Computed values

compound & symmetry & functional & remark & result & expt. \\
\hline
orthorhombic Cd3 S2 Te1 & Cmc21, no. 36 & HSE06 hybrid DFT & - & calculated minimum direct band gap 1.90 eV; calculated fundamental gap including spin–orbit effects 1.74 eV; volumetric mass density 5.15 g/cm3; E_compound − E_competing phases 19 meV atom⁻¹ & - \\
trigonal Bi4 Mg1 Te7 & P-3m1, no. 164 & HSE06 hybrid DFT & - & calculated minimum direct band gap 0.98 eV & - \\
orthorhombic Ca1 S4 Y2 & Pnma, no. 62 & HSE06 hybrid DFT & - & calculated minimum direct band gap 2.46 eV; calculated fundamental gap including spin–orbit effects 2.46 eV; volumetric mass density 3.47 g/cm3; E_compound − E_competing phases 4 meV atom⁻¹ & density = 3.48 g/cm³ (Yb3S4 type, low-temperature modification, X-ray) \\
monoclinic Ho1 O7 P2 Rb1 & P21/c, no. 14 & HSE06 hybrid DFT & 4f levels left out & calculated minimum direct band gap 7.07 eV & - \\
Cu2BeGeS4 & I-4 & HSE06 hybrid DFT & - & calculated minimum direct band gap 2.31 eV; calculated fundamental gap including spin–orbit effects 2.18 eV & - \\
Cu2SiS3 & Cc & B3LYP & - & calculated minimum direct band gap 2.61 eV; volumetric mass density 3.71 g/cm3; E_compound − E_competing phases -18 meV atom⁻¹ & band gap = 2.56 eV (powder), density = 3.63 g/cm³ (low-temperature) \\
monoclinic Ag2 Hg1 Se1 Si1 Te3 & Cm, no. 8 & HSE06 hybrid DFT & - & calculated minimum direct band gap 0.93 eV & - \\
triclinic Rb2Cr2O7 (rubidium dichromate) & P-1, no. 2 & HSE06 hybrid DFT & - & calculated minimum direct band gap 4.23 eV & - \\
tetragonal Ga1 In2 P3 & I-4m2, no. 119 & HSE06 hybrid DFT & - & calculated minimum direct band gap 1.65 eV; calculated fundamental gap including spin–orbit effects 1.62 eV & - \\
tetragonal In1 Na1 Te2 & I-42d, no. 122 & HSE06 hybrid DFT & - & calculated minimum direct band gap 2.10 eV; calculated fundamental gap including spin–orbit effects 1.88 eV & - \\
trigonal Ca1 Ge4 O9 & P321, no. 150 & HSE06 hybrid DFT & - & calculated minimum direct band gap 5.19 eV; calculated fundamental gap including spin–orbit effects 5.13 eV; volumetric mass density 4.57 g/cm3; E_compound − E_competing phases 49 meV atom⁻¹ & Ca1 Ge4 O9 (hexagonal): density = 4.61 g/cm³ \\
monoclinic Cd1 Cu2 S2 Se2 Si1 & C2, no. 5 & HSE06 hybrid DFT & - & calculated minimum direct band gap 1.90 eV; calculated fundamental gap including spin–orbit effects 1.88 eV & - \\
rhombohedral Br1 Cl1 Pt1 & R-3m, no. 166 & HSE06 hybrid DFT & - & calculated minimum direct band gap 2.76 eV & - \\
trigonal Ba1 Mg2 P2 & P-3m1, no. 164 & HSE06 hybrid DFT & - & calculated minimum direct band gap 2.50 eV; calculated fundamental gap including spin–orbit effects 1.76 eV & - \\
Ca5Zr3F22 & P21212 & HSE06 hybrid DFT & - & calculated minimum direct band gap 7.79 eV & - \\
rhombohedral As4 Cd1 Ga4 S1 & R3m, no. 160 & HSE06+D3 & - & calculated minimum direct band gap 1.47 eV; calculated fundamental gap including spin–orbit effects 1.36 eV; volumetric mass density 5.34 g/cm3; E_compound − E_competing phases 10 meV atom⁻¹ & - \\
rock-salt lead(II) telluride & - & HSE06 hybrid DFT & - & calculated minimum direct band gap 1.16 eV; calculated fundamental gap including spin–orbit effects 0.20 eV & smallest direct gap = 0.32 eV (rocksalt, 300 K, direct), band gap = 0.31 eV (direct) \\
monoclinic Al4 Cd1 O7 & C2/c, no. 15 & HSE06 hybrid DFT & - & calculated minimum direct band gap 4.92 eV; calculated fundamental gap including spin–orbit effects 4.92 eV & - \\
orthorhombic Ca2 N3 P1 & Cmce, no. 64 & HSE06 hybrid DFT & - & calculated minimum direct band gap 3.93 eV; volumetric mass density 3.39 g/cm3; E_compound − E_competing phases -220 meV atom⁻¹ & - \\
rhombohedral Al1 S1 Si1 & R-3m, no. 166 & HSE06 hybrid DFT & - & calculated minimum direct band gap 2.14 eV; volumetric mass density 2.09 g/cm3; E_compound − E_competing phases 3 meV atom⁻¹ & - \\
monoclinic ZrMo2O8 (zirconium molybdate) & C2/m, no. 12 & HSE06 hybrid DFT & - & calculated minimum direct band gap 4.43 eV; calculated fundamental gap including spin–orbit effects 4.28 eV & - \\
Sr2ZnO3 & C2/c & HSE06 hybrid DFT & - & calculated minimum direct band gap 4.16 eV & - \\
hexagonal Li1 P1 Sr1 & P63/mmc, no. 194 & HSE06 hybrid DFT & - & calculated minimum direct band gap 2.17 eV; calculated fundamental gap including spin–orbit effects 2.05 eV & - \\
K2ZnGe2O6 & C2221 & HSE06 hybrid DFT & - & calculated minimum direct band gap 4.81 eV & - \\
SmAsO4 & I41/a & HSE06 hybrid DFT & 4f levels left out & calculated minimum direct band gap 6.13 eV & - \\
rhombohedral In3 Se6 Y1 & R3, no. 146 & HSE06 hybrid DFT & - & calculated minimum direct band gap 1.19 eV; calculated fundamental gap including spin–orbit effects 0.99 eV & - \\
tetragonal Ag3 O4 Sb1 & P4122, no. 91 & HSE06 hybrid DFT & - & calculated minimum direct band gap 1.45 eV & - \\
tetragonal As4 Ge1 Si1 Sr2 & I-4, no. 82 & HSE06 hybrid DFT & - & calculated minimum direct band gap 1.52 eV & - \\
rhombohedral perovskite barium cerate & - & HSE06+D3 & - & calculated minimum direct band gap 4.23 eV; volumetric mass density 6.56 g/cm3 & BaCeO3 (Pnma): band gap = 4.1 eV (optical absorption); BaCeO3 (perovskite type, Pnma): density = 6.355 g/cm³ (X-ray cell volume) \\
monoclinic Ca1 Hf4 O12 Sr3 & Pm, no. 6 & HSE06 hybrid DFT & - & calculated minimum direct band gap 5.92 eV; calculated fundamental gap including spin–orbit effects 5.83 eV & - \\
orthorhombic Mg1 S3 Zn2 & Cmc21, no. 36 & HSE06 hybrid DFT & - & calculated minimum direct band gap 3.78 eV; volumetric mass density 3.33 g/cm3; E_compound − E_competing phases 11 meV atom⁻¹ & - \\
Sc7W12ReO48 & P1 & HSE06 hybrid DFT & - & calculated minimum direct band gap 1.11 eV & - \\